Computed values

We ran DFT-PBE on TaW₂CN₂ in P3m1 and found that its calculated band gap is 0.0 eV.
We ran DFT-PBE on CdHgBeTe₃ in P3m1 ([1-100] axis strained uniaxially by -1.5%) and found that its hole mass (harmonic mean over directions) is 0.127 m_e, its energy relative to the unstrained cell is 0.944 meV/atom and its uniaxial stress, positive in tension is -0.617 GPa.
We ran HSE06@PBE on Au2PbS3 in Cc (+1% uniaxial strain along [010], other dimensions held) and found that its calculated band gap is 0.8 eV.
We ran DFT-PBEsol on In₂Ga₅P₂Sb₅ in Cm (with the lattice vectors of In₂Ga₅As₂Sb₅) and found that its mean distance to the nearest neighbour is 2.563 Å and its mean distance from the P site to its 4 nearest neighbours is 2.488 Å.
We ran DFT-PBE on alpha-cristobalite SiO2 in P41212 (-1% uniaxial strain along [001]) and found that its lowest optical phonon at the zone centre (negative if imaginary) is 48.04 cm⁻¹.
We ran DFT (r2SCAN) on ZnIn₂SnO₆ in P-6m2 (remark: doubtful: it includes the strain energy of another functional's geometry) and found that its formation energy is -1.6 eV/atom.
When Zn4S2SeTe in Pmm2 (-3% biaxial strain in the (010) plane, other dimensions held) is calculated with DFT-PBEsol, the mean electron effective mass is 0.14 m_e.
We ran DFT-PBE on MgZn₅O₆ in Cm and found that its mean electron effective mass is 0.19 m_e.
Experimentally, InN (P63mc) has a volume of 15.39 Å³/atom (diffraction). We ran DFT-PBE on InN in F-43m and found that its volume is 16 Å³/atom.
We ran r2SCAN+rVV10 on Y₂AlBN₄ in Cm and found that its volume is 13 Å³/atom.
When NaBiTi2O6 in P4mm (at 2 GPa) is calculated with SevenNet-0 (machine-learned potential) (remark: doubtful: it relaxed to a cell whose proportions differ from the given one's by over 8%), the volume is 13 Å³/atom.
When Fe₂CoPd₅ in P4/mmm (under biaxial strain of -0.75% in the (100) plane) is calculated with DFT-PBEsol, the lattice constant c is 3.727 Å, the density is 10.93 g/cm³, the mean distance to the nearest neighbour is 2.633 Å, the shortest distance from Co to its first shell of neighbours is 2.633 Å, the longest distance from Co to its first shell of neighbours is 2.695 Å and the strain normal to the (100) plane is 0.641 %.